Calculated properties

Calculations on BaNiSe3 [P6_3/mmc, #194] with PBEsol yield a density of states within about 0.2 eV of the Fermi energy of 0.755 states/eV per atom, a C11 of 54.03 GPa, a C12 of 52.71 GPa, a C13 of 29.84 GPa, a C33 of 56.12 GPa and a C44 of -9.95 GPa.
With PBEsol, we obtain for La4O [Pm-3m] a density of states within about 0.2 eV of the Fermi energy of 1.059 states/eV per atom.
With TM, we obtain for NaCl-type InTe (+1.2% (111) biaxial strain) a density of states within about 0.2 eV of the Fermi energy of 0.477 states/eV per atom, a ⟨v_F⟩ of 9.551 10⁵ m/s, an energy relative to the unstrained structure of 1.380 meV atom⁻¹ and a direction-averaged in-plane stress σ_ip (positive for tension) of 0.579 GPa.
With LDA, we obtain for Ge3Si2C [P3m1] a density of states within about 0.2 eV of the Fermi energy of 0.090 states/eV per atom.
Calculations on TiMoSi2 [Pmm2, #25] with WC yield a density of states within about 0.2 eV of the Fermi energy of 0.464 states/eV per atom and a ⟨v_F⟩ of 5.228 10⁵ m/s.
With WC, we obtain for Ti3MoIr2 [Cmmm, #65] a density of states within about 0.2 eV of the Fermi energy of 0.437 states/eV per atom.
With r2SCAN+rVV10, we obtain for Ga2SeTe2 [R-3m, #166] (remark: doubtful: it relaxed to a cell whose proportions differ from the given one's by over 8%) a density of states within about 0.2 eV of the Fermi energy of 0.394 states/eV per atom, a VRH shear modulus G of 11.84 GPa, a VRH Young's modulus of 31.83 GPa, a C11 of 69.24 GPa, a C12 of 44.11 GPa and a C13 of 21.34 GPa.
With HISS, we obtain for ordered Ba0.5Sr0.5PtGe3 [Amm2, #38] a density of states within about 0.2 eV of the Fermi energy of 0.282 states/eV per atom.
With r2SCAN+rVV10, we obtain for CuSn2 [Fm-3m, #225] (remark: doubtful) a density of states within about 0.2 eV of the Fermi energy of 0.463 states/eV per atom and a ⟨v_F⟩ of 11.27 10⁵ m/s.
Calculations on Ge2Sn4SiC [Amm2, #38] (uniaxial strain ε = +1.6% along [100]) with r2SCAN yield a density of states within about 0.2 eV of the Fermi energy of 0.168 states/eV per atom, an energy relative to the unstrained structure of 1.710 meV atom⁻¹ and a uniaxial stress (+ tensile, − compressive) of 1.404 GPa.
Calculations on Heusler MnPd2Ge [Fm-3m] with LDA yield a density of states within about 0.2 eV of the Fermi energy of 0.567 states/eV per atom, a ⟨v_F⟩ of 5.059 10⁵ m/s, a spin polarization around the Fermi energy of -9.60 % and a highest spin magnetic moment among all atomic sites of 3.715 Bohr magnetons.
With HISS, we obtain for FePd3 [I4/mmm] a density of states within about 0.2 eV of the Fermi energy of 0.294 states/eV per atom, a spin polarization around the Fermi energy of -24.92 % and a highest spin magnetic moment among all atomic sites of 3.826 Bohr magnetons. Experiment gives FePd3 (ordered AuCu3 type, Pm-3m) an ordered moment of 2.73 μB (for Fe).